Formula	Space group	Case	Functional	Result	measured
BiSb3Te6	Pm	sheet, 1 layer	HSE06 hybrid DFT	theoretical direct band gap 1.257 eV	bulk BiSb3Te6 (alloy, R-3m): band gap 0.17 eV (FTIR absorption edge)
BiSb	R3m	(11-20) surface, 13.3 Å film	DFT (PBE)	electron affinity χ 4.07 eV	-
ordered In₀.₅Ga₀.₅O	P3m1	two-dimensional crystal, 3 layers	PBE+D3(BJ)	mean nearest-neighbour distance 1.984 Å; thickness between the outermost atoms 18.42 Å; average layer spacing d_avg 7.283 Å	-
GaAlAsSb	Pm	-	DFT (PBE)	transverse elastic wave velocity in the polycrystal 2.648 km/s; ΘD (elastic) 292.2 K	-